Simulation summary

Crystal	Space group	System	experimental value	Functional	Remark	Result
amorphous In-Ga-Zn oxide (In:Ga:Zn = 2:1:3)	-	In atom (with a share of the trapped electrons; neighbours O at 2.20, 2.28 and 2.45 Å; H at 2.43 Å; nearest metal Zn at 3.08 Å; 1.79 Å from the defect) at an O vacancy holding one H (charge -1; as H on metal; the missing O was bonded to 2 In, 1 Ga and 1 Zn; nearest metals In at 1.8 Å, In at 2.2 Å, Ga at 2.4 Å, Zn at 2.8 Å and Zn at 3.4 Å)	-	r²SCAN	a learned potential made the glass; it may ionize in a larger cell; metals trap two of the electrons, and in HSE06 such forms are almost never as stable as charge +1; includes a lasting rearrangement of the glass	change in atomic-sphere s occupancy Δn_s (same atom, with the defect minus without) 0.27
HfZrO4	Pc	F on O's site next to F on O's site, polar orthorhombic phase, Hf and Zr in alternate (001) planes, charge +1, spin 1/2, on the O site with 1 Hf and 2 Zr at a mean 2.11 Å and the O site with 2 Hf and 1 Zr at a mean 2.11 Å, about C1 symmetry, nucleus: F with 2 Zr at 2.18 to 2.30 Å, 1 Hf at 2.23 Å and 1 O at 2.47 Å, part of the defect, 2.18 Å from the atom with the most spin	-	PBEsol on HSE06 geometries	this charge is never the stable one	net spin within the atom's Voronoi cell 0.022 electrons
amorphous In-Zn-O with In:Zn = 1:3	-	O atom (bonded to 4 Zn at 1.94 to 2.10 Å), defect-free, melt-quenched sample 6	-	r²SCAN	such values missed their lab check; a learned potential made the glass	¹⁷O quadrupole coupling constant (C_Q) 2.30 MHz; η (EFG) 0.12
Co	P63/mmc, hexagonal	(30-31) surface, miscut from (10-10), no reconstruction, short first interlayer spacing on the terrace, lowest-energy step-edge termination (PBEsol), minimum coordination number 8 at Co	Co (hcp, P63/mmc): work function = 4.92 eV (He I UPS)	GGA-PBEsol	not checked against measurements	WF 4.87 eV
monoclinic HfO2	P21/c	interstitial B	-	DD-RSH-CAM	a lower state may be missing; a further charge may be stable; this method missed its lab check	lower limit of the stable charge states -3 e
amorphous Ga-Zn-O with Ga:Zn = 5:1	-	Ga atom (bonded to 4 O; 2.82 Å from the defect) at interstitial H (charge -1; as H on metal; nearest metals Ga at 1.5 Å, Ga at 2.7 Å, Ga at 2.8 Å, Ga at 3.2 Å and Zn at 3.4 Å)	-	LAK on r²SCAN geometries	such values missed their lab check; a learned potential made the glass; usually not the lowest form at this charge	C_Q (e²qQ/h) of ⁷¹Ga -7.9 MHz
gaseous IrH2Cl2	-	name: dichlorodihydridoiridium	-	binary-encounter-Bethe (BEB) theory on G0W0 levels//ωB97X-D3(BJ)	not checked against measurements	total electron ionization cross section at 10 eV 0.0619 Å²; total electron ionization cross section at 12 eV 0.509 Å²; total electron ionization cross section at 15 eV 2.34 Å²; total electron ionization cross section at 20 eV 5.87 Å²; total electron ionization cross section at 30 eV 10.3 Å²; total electron ionization cross section at 50 eV 13.6 Å²
amorphous In-Ga-Zn oxide (In:Ga:Zn = 1:2:1)	-	O atom (neighbours Ga at 1.92 Å (which has 4 O), In at 2.14 Å (4 O), In at 2.17 Å (6 O); 1.97 Å from the defect) at an O vacancy with one H 3.7 Å away (charge 0; as H on metal; the missing O was bonded to 1 In and 2 Ga; the metals nearest to the vacant site are In at 1.7 Å, Ga at 1.8 Å, In at 2.7 Å, Ga at 2.8 Å and Ga at 3.2 Å)	-	r²SCAN	a learned potential made the glass; it may ionize in a larger cell; this form is never the stable one in HSE06	s-channel spin population in the atom's projector augmented-wave sphere 0.007 electrons; on-site p spin magnetisation within the PAW radius 0.080 electrons
gas-phase dissociative electron attachment e⁻ + InMe2(iPr-amd) → InMe(iPr-amd) + CH3⁻	-	iPr-amd: N,N'-diisopropylacetamidinato	-	ωB97M-V//ωB97X-D3(BJ)	not checked against measurements	thermodynamic energy threshold E_thr at 0 K 2.79 eV
C	Fd-3m	Ga on C's site, charge 0, spin 1/2, about C3v symmetry, nucleus: Ga with 4 C at 1.78 to 1.86 Å, part of the defect, 1.86 Å from the atom with the most spin	-	DD-PBE0 on HSE06 geometries	-	⁶⁹Ga nuclear quadrupole coupling eQV_zz/h 84.1 MHz; net spin within the atom's Voronoi cell 0.076 electrons
free-standing (101) slab of tetragonal (P42/nmc) Hf0.5Zr0.5O2 with 6 cation layers	-	indexed on a 3.6 × 3.6 × 5.2 Å cell, Hf and Zr in alternate planes, with 2 H2O taken up on each face, doped with 1 La for Hf and 1 interstitial H per 45 Å² cell, dopants in the second cation layer at the face with the higher vacuum level before doping	-	r²SCAN on r²SCAN+rVV10 geometries	not checked against measurements; sensitive to the arrangement of H	vacuum-level shift on doping at the face where the level was initially higher minus that at the face where it was initially lower -0.35 eV
perovskite SrTiO3 with 4 Nd for Sr and 4 Al for Ti in 8 formula units	-	one quasi-random cell, stress-free, space group Cc, pseudocubic axes a ≤ b ≤ c	-	r²SCAN+rVV10	this method missed its lab check; omits the quantum motion that keeps real SrTiO3 non-polar	frequency of the soft mode polarized along a 181 cm-1; soft-mode frequency ω_s in the b direction 152 cm-1; soft phonon frequency for polarization along c 152 cm-1; ratio of the soft-mode dielectric strength to the ionic permittivity along a 0.43; proportion of the ionic dielectric response along b arising from the soft phonon 0.13; soft-mode share of the c-axis lattice permittivity 0.13